cubic rhodium germanide [#216] by SevenNet-l3i5 (machine-learned potential) -> volume per atom 20 A^3/atom; vs experimental value: RhGe (Pnma): volume = 15.01 Å³/atom (diffraction)
C2Cl16Si6 [P-1] by PBEsol+D3(BJ) -> theoretical minimum direct energy gap 4.548 eV
Co2Ag2GaSb [P-6m2] by MS1 (remark: doubtful: it includes the strain energy of another functional's geometry) -> formation energy per atom 0.2 eV per atom
3R-niobium disulphide, under 2 GPa pressure by r²SCAN+D3(BJ) -> change in cell volume -3.946 %
PbSi4C4Sn [Cm] by r2SCAN -> formation energy per atom 0.5 eV per atom
rhombohedral Ru3Sn4 [#166] by HSE06 -> formation energy per atom -0.2 eV per atom
monoclinic Co2Ni3 [#15] by MACE-MPA-0 (machine-learned potential) -> bulk modulus K 212 GPa
LuI3 [P63/m], +5.4% shear strain between [0001] and [11-20] by rev-vdW-DF2 (remark: doubtful: the differences between the cells may be largely numerical noise or rounding) -> electron effective mass 0.75 m0
hexagonal Al2Mo [#181] by PBEsol -> electronic density of states near the Fermi level (within about 0.2 eV) 0.761 states/eV per atom
tetragonal GaS4V2 [#141], -2% [110] uniaxial strain by PBEsol -> electronic density of states near the Fermi level (within about 0.4 eV) 0.593 states/eV per atom, maximum atom-resolved spin moment 1.778 Bohr magnetons, strain energy E_s 1.218 meV per atom, uniaxial tensile stress (negative in compression) -1.412 GPa
monoclinic ordered K1.5Na0.5AuAs [#6] by r2SCAN -> formation energy per atom -0.6 eV per atom
NbRuCo4 [F-43m] by rMS-RPBEl -> formation energy per atom -0.1 eV per atom
Zn3SiS2F6 [P-3m1] by HSE06+D3 -> volume per atom 16 A^3/atom
tetragonal AgMg2Zr [#139] by EAM (force field) -> frequency of the lowest Γ-point optical mode (negative values denote imaginary frequencies) 72.66 cm⁻¹
monoclinic ordered Li0.5Na0.5BiS2 [#10] by PBEsol -> electron effective mass 0.25 m0
CrPd2O6 [C2/m], spins ferromagnetic by HSE06 -> magnetic moment 0.2 μB/atom
cubic Ba2O6SnTi [#225] by r2SCAN -> theoretical VBM–CBM gap 3.4 eV
tetragonal AuInMg2S4 [#121] by PET-MAD-S 1.6 (machine-learned potential) (remark: without LO-TO splitting) -> highest optical phonon frequency at Γ 346 cm⁻¹
monoclinic Mn2NbTe4 [#12] by r2SCAN -> formation energy per atom -0.5 eV per atom
tetragonal lanthanum tantalate [#88], under 10 GPa pressure by r2SCAN -> volume per atom 13 A^3/atom; vs experimental value: LaTaO4 (Cmc21) at ambient pressure: volume = 13.63 Å³/atom (diffraction)
cubic Au2GaMg [#225], +2.4% biaxial strain parallel to (001) by PBEsol (remark: doubtful) -> avg. Fermi velocity v_F 10.74 10⁵ m/s
cubic C2N4Si [#224], +3% biaxial strain parallel to (001) by PBEsol+D3(BJ) -> strain energy E_s -1.172 meV per atom, average of the two in-plane principal stresses (tension taken as positive) -0.385 GPa
tetragonal Ag5Au2 [#139], -2% biaxial strain parallel to (100) by HISS -> theoretical VBM–CBM gap 0.0 eV
trigonal C4SiTa2Ti [#156], P3m1-type order, 20% pairs of dissimilar atoms by PBEsol -> electronic density of states near the Fermi level (within about 0.4 eV) 0.289 states/eV per atom, ΔE relative to the P3m1 ordered structure (40% unlike pairs) -4.778 meV per atom
tetragonal Bi2OSr5Te [#123], under 1.5 GPa pressure by HSE06 -> theoretical minimum direct energy gap 1.347 eV
trigonal Al3As4Ga3Sb2 [#156] by HSE06 -> theoretical minimum direct energy gap 0.588 eV
tetragonal Fe5Si7 [#107], -2% biaxial strain parallel to (001) by PBEsol+DMFT -> theoretical VBM–CBM gap 0.0 eV
Pt2Ni3Al5 [C2/m], -1.5% biaxial strain in the (001) plane by PBEsol -> electronic density of states near the Fermi level (within about 0.2 eV) 0.385 states/eV per atom, strain energy E_s 6.127 meV per atom, average of the two in-plane principal stresses (tension taken as positive) -5.242 GPa
rhombohedral cadmium metasilicate [#167] by HSE06 -> volume per atom 9 A^3/atom; vs experimental value: CdSiO3 (P21/c): volume = 12.62 Å³/atom (293 K, diffraction)
cubic Mo2Ta [#227] by PET-OMat-S (machine-learned potential) -> Hill shear modulus 47.48 GPa, VRH-averaged elastic modulus E 132.9 GPa, elastic tensor component C11 272.0 GPa, elastic tensor component C12 193.6 GPa, elastic tensor component C44 53.99 GPa, Poisson's ratio (Voigt–Reuss–Hill average) 0.399
triclinic Bi2C15O15W3 [#2], under 2 GPa pressure by HSE06 -> theoretical VBM–CBM gap 2.6 eV
triclinic selenium monosulfide [#1], +2% biaxial strain parallel to (001) by HSE06+D3 -> cell parameter a 4.692 Å, unit cell dimension b 4.748 Å, c lattice constant 9.214 Å, theoretical density 3.061 g/cm^3, avg. NN distance r_NN 2.144 Å, shortest S–neighbor distance in the first coordination shell 2.031 Å; vs experimental value: unstrained SeS (phase not stated): density = 3.29 g/cm³